Relaxed structures from a DFT study of Er on Pb's site in Pb2ZrTiO6 (R3m)

They can include metastable forms and reference structures, such as a clean host or a free molecule. Learned potentials proposed many of the starting structures, and made any amorphous part.

A periodic cell (1 Er, 78 O, 25 Pb, 13 Ti and 13 Zr atoms, charge +1), relaxed in r2SCAN:
130
Lattice="11.4679 -3.3105 4.7477 8.6009 1.6552 -9.4954 2.867 8.2762 9.4954" pbc="T T T"
O 10.046 2.285 -7.609
Ti 8.598 1.654 -6.252
O 9.929 0.681 -5.302
O 15.702 0.723 -5.295
O 7.085 0.991 -5.32
O 12.821 0.98 -5.257
O 8.787 3.306 -5.321
Pb 11.413 3.316 -4.818
Zr 17.215 0.006 -3.859
Zr 8.595 4.944 -3.851
Zr 11.46 0.009 -3.848
O 15.762 -1.004 -2.859
O 18.815 -0.735 -2.877
O 10.928 1.718 -2.856
O 5.488 1.763 -2.896
O 7.382 3.629 -2.862
O 12.881 3.832 -2.872
O 10.232 4.277 -2.877
O 13.048 -0.708 -2.826
O 17.061 1.753 -2.842
Pb 11.416 6.649 -2.452
Pb 14.399 1.665 -2.439
Er 8.61 1.653 -2.29
Ti 14.348 -1.655 -1.484
Ti 5.743 3.282 -1.501
Ti 11.445 3.313 -1.493
Ti 17.208 3.302 -1.473
O 2.977 -0.002 -0.564
O 8.832 0.081 -0.624
O 7.121 2.236 -0.629
O 12.775 2.305 -0.573
O 4.278 2.584 -0.554
O 9.851 2.639 -0.622
O 15.683 2.61 -0.565
O 17.318 4.973 -0.555
O 9.97 7.336 -0.56
O 14.508 -0.024 -0.525
O 18.544 2.364 -0.507
O 11.574 4.924 -0.54
O 12.839 7.544 -0.547
Pb 17.199 -0.05 -0.065
Pb 5.729 0.014 -0.04
Pb 11.481 0.001 -0.041
Pb 8.613 4.964 -0.037
Pb 14.35 4.979 -0.022
Zr 14.352 1.644 0.896
Zr 2.874 1.658 0.892
Zr 8.602 1.654 0.916
Zr 11.461 6.615 0.894
O 11.35 -1.561 1.908
O 7.161 0.627 1.877
O 12.919 0.669 1.918
O 4.455 0.904 1.901
O 10.218 0.927 1.879
O 16.029 0.967 1.871
O 2.699 3.409 1.894
O 8.426 3.416 1.882
O 14.197 3.405 1.881
O 19.913 3.38 1.912
O 10.015 5.628 1.905
O 15.772 5.615 1.885
O 7.315 5.894 1.926
O 13.063 5.872 1.899
O 18.804 5.875 1.881
O 11.311 8.367 1.885
Pb 8.614 -1.653 2.323
Pb 14.328 -1.694 2.301
Pb 5.73 3.314 2.33
Pb 11.472 3.304 2.328
Pb 17.138 3.362 2.303
Pb 8.602 8.26 2.305
Pb 14.347 8.281 2.305
Ti 5.729 -0.003 3.271
Ti 11.482 0.012 3.269
Ti 8.597 4.969 3.273
Ti 14.323 4.974 3.265
Ti 20.052 4.968 3.269
O 12.839 -0.914 4.216
O 9.97 -0.698 4.187
O 17.418 1.615 4.175
O 5.886 1.659 4.182
O 11.598 1.668 4.213
O 4.221 4.02 4.203
O 9.954 4.006 4.191
O 15.704 4.01 4.177
O 7.101 4.25 4.211
O 12.838 4.262 4.21
O 18.568 4.277 4.206
O 8.767 6.61 4.239
O 14.467 6.617 4.204
O 20.206 6.629 4.183
Pb 8.6 1.665 4.718
Pb 14.282 1.664 4.728
Pb 5.75 6.591 4.727
Pb 17.207 6.629 4.721
Pb 11.492 6.674 4.688
Zr 5.699 3.279 5.646
Zr 17.206 3.294 5.632
Zr 8.613 8.281 5.641
Zr 11.446 3.353 5.656
O 15.748 2.312 6.634
O 7.308 2.552 6.638
O 13.033 2.573 6.643
O 5.601 5.036 6.648
O 11.22 5.14 6.623
O 17.021 5.067 6.614
O 12.925 7.207 6.62
O 4.47 7.516 6.631
O 10.36 7.9 6.632
O 10.013 2.328 6.659
O 7.192 7.261 6.654
Pb 11.487 0.023 7.052
Pb 8.551 4.9 7.057
Pb 14.395 4.987 7.052
Ti 14.33 1.669 8.014
Ti 5.726 6.605 8.018
Ti 11.495 6.638 8.004
O 12.832 0.943 8.946
O 14.447 3.309 8.945
O 18.577 5.668 8.928
O 15.712 5.899 8.937
O 9.958 5.999 8.927
O 7.084 5.675 8.961
O 12.818 5.718 8.961
Pb 11.483 3.279 9.48
Zr 8.614 4.989 10.382
Zr 14.347 4.971 10.386
O 12.902 3.941 11.377
O 8.438 6.71 11.42
Pb 14.353 4.965 14.207

A periodic cell (1 Er, 36 O, 11 Pb, 6 Ti and 6 Zr atoms, charge +1), relaxed in r2SCAN with forces of up to 0.25 eV/Å left:
60
Lattice="5.7339 -6.621 -4.7477 -2.867 8.2762 -4.7477 5.7339 6.621 4.7477" pbc="T T T"
O 4.175 2.498 -7.599
Ti 2.863 1.658 -6.248
O 1.521 5.872 -5.352
O 5.618 -1.686 -5.287
O 2.78 3.313 -5.322
O 7.236 5.833 -5.341
O 4.238 0.874 -5.225
O 4.397 5.657 -5.249
Pb 3.004 -1.537 -4.823
Pb 5.617 3.278 -4.787
Zr 5.868 -0.055 -3.898
Zr 2.839 4.94 -3.853
Zr 8.515 4.953 -3.867
O 2.994 -3.131 -2.879
O 4.172 -0.626 -2.874
O 6.919 4.116 -2.894
O 1.17 4.257 -2.904
O 7.182 8.965 -2.879
O 7.215 -0.994 -2.779
O 1.595 -0.708 -2.788
O 5.597 1.678 -2.841
O 4.099 3.747 -2.822
O 2.906 6.701 -2.846
O 8.652 6.702 -2.845
O 4.283 9.048 -2.848
O 1.561 9.094 -2.849
Pb 8.833 1.673 -2.487
Pb -0.072 6.481 -2.49
Pb 5.718 6.881 -2.509
Pb 5.726 -3.313 -2.403
Er 3.359 1.462 -2.301
Ti 2.848 -1.671 -1.488
Ti 8.598 -1.639 -1.485
Ti 0.108 3.253 -1.537
Ti 5.802 3.315 -1.488
Ti 2.852 8.255 -1.491
O 1.609 2.465 -0.758
O 2.978 0.036 -0.567
O 4.386 2.337 -0.557
O 10.155 2.356 -0.557
O 7.216 2.513 -0.579
O 7.168 7.404 -0.57
O 4.304 7.474 -0.552
O 2.878 9.938 -0.564
O 8.606 -0.045 -0.505
O 5.59 4.886 -0.468
O 1.448 7.439 -0.535
O 4.41 12.408 -0.46
Pb 3.063 4.937 -0.088
Pb 5.617 9.966 -0.088
Pb 5.74 -0.03 -0.036
Zr 8.607 1.733 0.847
Zr 2.854 1.616 0.868
Zr 5.806 6.616 0.872
O 3.05 3.404 1.833
O 5.693 8.424 1.825
O 4.195 5.862 1.898
O 4.247 10.653 1.921
Pb 5.554 3.198 2.267
Pb 5.667 6.594 4.68

A periodic cell (1 Er, 78 O, 25 Pb, 13 Ti and 13 Zr atoms, charge +1), relaxed in r2SCAN:
130
Lattice="11.4679 -3.3105 4.7477 8.6009 1.6552 -9.4954 2.867 8.2762 9.4954" pbc="T T T"
O 10.037 2.3 -7.609
Ti 8.594 1.654 -6.256
O 9.911 0.697 -5.274
O 15.69 0.734 -5.297
O 7.067 1.008 -5.323
O 12.811 0.985 -5.265
O 8.76 3.309 -5.338
Pb 11.401 3.331 -4.832
Zr 11.459 0.007 -3.854
Zr 17.211 0.005 -3.87
Zr 8.592 4.962 -3.862
O 15.762 -0.995 -2.857
O 18.808 -0.734 -2.885
O 5.45 1.759 -2.885
O 7.334 3.642 -2.89
O 12.832 3.876 -2.879
O 10.129 4.123 -2.874
O 13.055 -0.719 -2.842
O 10.966 1.664 -2.797
O 17.039 1.757 -2.847
Pb 14.411 1.652 -2.44
Pb 11.463 6.724 -2.447
Er 8.663 1.776 -2.3
Ti 14.345 -1.653 -1.491
Ti 5.737 3.301 -1.506
Ti 11.461 3.331 -1.49
Ti 17.212 3.309 -1.477
O 2.988 -0.002 -0.562
O 8.855 0.1 -0.638
O 7.134 2.269 -0.642
O 12.772 2.336 -0.552
O 9.866 2.649 -0.589
O 15.678 2.629 -0.562
O 11.551 4.946 -0.557
O 12.823 7.563 -0.571
O 14.496 -0.008 -0.538
O 18.532 2.36 -0.507
O 4.272 2.6 -0.546
O 9.97 7.367 -0.546
Pb 5.733 0.03 -0.053
Pb 11.475 0.038 -0.057
Pb 17.215 -0.04 -0.076
Pb 8.62 4.988 -0.034
Pb 14.368 4.979 -0.032
Zr 2.871 1.657 0.882
Zr 8.599 1.669 0.911
Zr 14.354 1.652 0.896
Zr 11.468 6.619 0.891
O 11.32 -1.549 1.908
O 7.154 0.639 1.872
O 12.922 0.669 1.917
O 4.449 0.921 1.907
O 10.217 0.947 1.879
O 16.014 0.974 1.879
O 2.684 3.41 1.889
O 8.422 3.428 1.886
O 14.21 3.411 1.888
O 19.919 3.38 1.915
O 10.02 5.634 1.904
O 15.78 5.622 1.871
O 7.316 5.91 1.923
O 13.067 5.875 1.89
O 18.813 5.885 1.857
O 11.324 8.374 1.887
Pb 14.353 -1.686 2.29
Pb 8.611 -1.648 2.313
Pb 5.72 3.318 2.319
Pb 11.473 3.292 2.319
Pb 17.13 3.378 2.291
Pb 8.584 8.263 2.299
Pb 14.353 8.289 2.301
Ti 5.719 0.007 3.269
Ti 11.479 0.009 3.263
Ti 8.594 4.971 3.275
Ti 14.319 4.978 3.262
Ti 20.057 4.967 3.265
O 12.83 -0.912 4.217
O 9.964 -0.686 4.189
O 17.412 1.622 4.181
O 5.875 1.665 4.186
O 11.604 1.675 4.21
O 4.212 4.011 4.193
O 9.952 4.008 4.184
O 15.707 4.023 4.181
O 7.093 4.263 4.216
O 12.844 4.274 4.22
O 18.572 4.288 4.208
O 8.766 6.617 4.243
O 14.476 6.628 4.178
O 20.194 6.638 4.176
Pb 8.584 1.664 4.713
Pb 14.273 1.663 4.723
Pb 5.766 6.621 4.715
Pb 17.206 6.626 4.711
Pb 11.494 6.674 4.682
Zr 5.693 3.291 5.642
Zr 17.198 3.3 5.629
Zr 8.631 8.297 5.643
Zr 11.441 3.351 5.653
O 15.746 2.308 6.638
O 7.287 2.557 6.642
O 5.573 5.05 6.638
O 11.188 5.139 6.615
O 17.041 5.07 6.618
O 12.956 7.141 6.606
O 4.461 7.525 6.62
O 10.393 7.935 6.617
O 9.998 2.335 6.65
O 13.024 2.577 6.654
O 7.196 7.261 6.652
Pb 11.512 -0.007 7.038
Pb 8.571 4.901 7.032
Pb 14.37 5.004 7.029
Ti 14.33 1.678 8.013
Ti 5.744 6.615 8.005
Ti 11.495 6.679 7.989
O 8.729 3.327 8.933
O 18.563 5.669 8.935
O 15.702 5.906 8.926
O 9.949 6.037 8.911
O 12.838 0.918 8.958
O 14.447 3.301 8.958
O 7.072 5.676 8.961
O 12.798 5.709 8.954
Pb 11.502 3.315 9.469
Zr 8.618 5.002 10.368
Zr 14.343 4.998 10.372
O 12.916 3.942 11.373
O 8.413 6.718 11.412
Pb 14.343 4.96 14.197

A periodic cell (1 Er, 36 O, 11 Pb, 6 Ti and 6 Zr atoms, charge +1), relaxed in HSE06:
60
Lattice="5.7339 -6.621 -4.7477 -2.867 8.2762 -4.7477 5.7339 6.621 4.7477" pbc="T T T"
O 4.154 2.52 -7.642
Ti 2.864 1.648 -6.242
O 1.48 5.91 -5.361
O 5.634 -1.684 -5.287
O 4.294 0.914 -5.312
O 2.748 3.301 -5.325
O 4.379 5.678 -5.259
O 7.213 5.852 -5.338
Pb 2.921 -1.575 -4.781
Pb 5.659 3.295 -4.778
Pb 2.911 8.274 -4.739
Zr 5.803 -0.029 -3.88
Zr 2.83 4.967 -3.856
Zr 8.552 4.955 -3.856
O 3.039 -3.158 -2.901
O 4.051 -0.555 -2.919
O 5.603 1.717 -2.859
O 0.172 1.771 -2.911
O 6.935 4.124 -2.904
O 1.184 4.269 -2.905
O 8.667 6.694 -2.866
O 1.471 8.963 -2.867
O 7.172 8.962 -2.867
O 4.215 9.115 -2.876
O 7.164 -0.967 -2.789
O 4.098 3.789 -2.835
O 2.959 6.699 -2.845
Pb 5.709 6.801 -2.451
Pb 5.749 -3.342 -2.398
Pb 8.764 1.679 -2.428
Pb 0 6.604 -2.441
Er 3.271 1.591 -2.327
Ti 2.842 -1.648 -1.493
Ti 8.584 -1.642 -1.466
Ti 0.101 3.289 -1.513
Ti 5.8 3.328 -1.481
Ti 2.848 8.304 -1.475
O 1.599 2.561 -0.71
O 2.812 0.058 -0.634
O 4.373 2.35 -0.558
O 10.151 2.351 -0.592
O 7.211 2.543 -0.591
O 5.584 4.926 -0.565
O 7.219 7.364 -0.56
O 4.324 7.546 -0.561
O 2.786 9.942 -0.588
O 8.545 -0.035 -0.529
O 1.456 7.426 -0.531
O 4.365 12.382 -0.535
Pb 2.965 4.955 -0.025
Pb 5.682 9.948 -0.029
Zr 2.878 1.644 0.888
Zr 8.618 1.7 0.876
Zr 5.764 6.631 0.878
O 2.974 3.412 1.846
O 7.174 5.646 1.886
O 4.168 5.858 1.883
O 4.25 10.567 1.874
Pb 5.687 3.371 2.324
Pb 5.714 6.613 4.723

A periodic cell (1 Er, 36 O, 11 Pb, 6 Ti and 6 Zr atoms, net moment 1 μB), relaxed in HSE06 with forces of up to 0.12 eV/Å left:
60
Lattice="5.7339 -6.621 -4.7477 -2.867 8.2762 -4.7477 5.7339 6.621 4.7477" pbc="T T T"
O 4.117 2.563 -7.645
Ti 2.857 1.651 -6.236
O 1.517 5.957 -5.391
O 5.517 -1.573 -5.254
O 4.28 1.001 -5.268
O 2.684 3.309 -5.333
O 4.399 5.632 -5.288
O 7.229 5.872 -5.336
Pb 3.01 -1.582 -4.801
Pb 5.666 3.281 -4.782
Zr 5.805 -0.022 -3.88
Zr 2.842 4.982 -3.885
Zr 8.561 4.959 -3.859
O 0.257 1.724 -2.951
O 1.18 4.373 -2.955
O 3.068 -3.158 -2.888
O 4.019 -0.506 -2.912
O 5.61 1.744 -2.851
O 6.932 4.152 -2.897
O 2.99 6.708 -2.858
O 7.139 8.902 -2.863
O 1.462 8.962 -2.862
O 4.187 9.14 -2.862
O 7.135 -0.992 -2.778
O 4.06 3.775 -2.839
O 8.712 6.682 -2.846
Pb 5.698 6.793 -2.462
Pb 5.745 -3.321 -2.419
Pb 8.793 1.673 -2.415
Pb 0.002 6.57 -2.426
Er 3.24 1.615 -2.314
Ti 0.122 3.279 -1.566
Ti 2.838 -1.64 -1.486
Ti 8.588 -1.639 -1.471
Ti 5.802 3.31 -1.486
Ti 2.854 8.306 -1.482
O 1.694 2.552 -0.726
O 2.792 0.045 -0.622
O 4.404 2.316 -0.554
O 7.204 2.556 -0.576
O 5.527 4.906 -0.561
O 7.231 7.323 -0.57
O 4.332 7.551 -0.567
O 2.764 9.941 -0.579
O 8.485 -0.08 -0.496
O 10.078 2.258 -0.548
O 1.47 7.426 -0.522
O 4.4 12.342 -0.515
Pb 5.768 0.027 0.007
Pb 11.432 0.028 -0.035
Pb 2.964 4.933 -0.048
Pb 5.717 9.932 -0.031
Zr 2.862 1.646 0.883
Zr 8.625 1.709 0.878
Zr 5.785 6.596 0.863
O 3.01 3.42 1.831
O 7.137 5.592 1.919
O 4.15 5.888 1.886
O 4.23 10.527 1.881
Pb 5.695 3.35 2.319

A periodic cell (36 O, 12 Pb, 6 Ti and 6 Zr atoms), relaxed in DD-RSH-CAM with forces of up to 0.16 eV/Å left:
60
Lattice="5.7339 -6.621 -4.7477 -2.867 8.2762 -4.7477 5.7339 6.621 4.7477" pbc="T T T"
O 4.201 2.44 -7.621
Ti 2.91 1.659 -6.237
O 5.696 -1.651 -5.35
O 4.272 0.831 -5.318
O 2.855 3.304 -5.337
O 1.442 5.8 -5.346
O 4.323 5.784 -5.331
O 7.175 5.795 -5.342
Pb 2.98 -1.599 -4.74
Pb 5.718 3.318 -4.721
Pb 2.84 8.281 -4.739
Pb 8.547 8.279 -4.726
Zr 5.823 -0.011 -3.866
Zr 2.877 4.967 -3.863
Zr 8.574 4.983 -3.868
O 4.256 -0.851 -2.911
O 7.278 -0.922 -2.864
O 5.686 1.736 -2.896
O 1.305 4.132 -2.884
O 4.359 4.063 -2.888
O 7.07 4.063 -2.874
O 2.823 6.72 -2.888
O 8.583 6.718 -2.882
O 4.253 9.002 -2.884
O 7.203 9.016 -2.9
O 1.544 9.088 -2.896
Pb 5.695 -3.278 -2.381
Pb 3.078 1.604 -2.42
Pb 8.749 1.731 -2.414
Pb 0.054 6.56 -2.404
Pb 5.76 6.802 -2.417
Ti 2.832 -1.677 -1.487
Ti 8.58 -1.619 -1.499
Ti 0.064 3.294 -1.489
Ti 5.78 3.347 -1.481
Ti 2.873 8.277 -1.487
O 2.919 -0.005 -0.584
O 8.635 -0.02 -0.58
O 1.423 2.5 -0.558
O 4.317 2.481 -0.593
O 7.16 2.49 -0.573
O 10.047 2.472 -0.582
O 7.168 7.448 -0.589
O 1.437 7.451 -0.593
O 4.29 7.467 -0.582
O 2.853 9.925 -0.594
O 5.692 4.936 -0.542
O 4.344 12.419 -0.548
Pb 3.029 4.927 -0.007
Pb 5.705 9.962 0.02
Zr 2.851 1.629 0.872
Zr 8.579 1.699 0.871
Zr 5.8 6.621 0.888
O 2.969 3.393 1.844
O 4.328 10.682 1.847
O 8.66 3.422 1.872
O 7.288 5.746 1.879
O 4.248 5.757 1.857
O 5.695 8.38 1.867
Pb 5.576 3.288 2.333
